Na3Ca3GaP4 (P63mc): calculated and measured properties

### Volume
| source | value | notes |
|---|---|---|
| DFT (r2SCAN) | 23.12 Å³/atom | calculated |
| expt. | 23.31 Å³/atom | 200 K, diffraction |